DFT results

crystal; space group; case; functional; volume [Å³/atom]; measured
GeS5Sr4; I4; -; HSE06; 26.5; -
AgFrS; Cmcm; -; PBEsol; 34.3; -
CH3Cl; Cmc2_1; under 6 GPa; optB88-vdW; 8.9; -
BaIn2O4; Fd-3m; under 3 GPa; r2SCAN; 15.7; BaIn2O4 (P21/c) at ambient pressure: volume 14.68 Å³/atom (diffraction)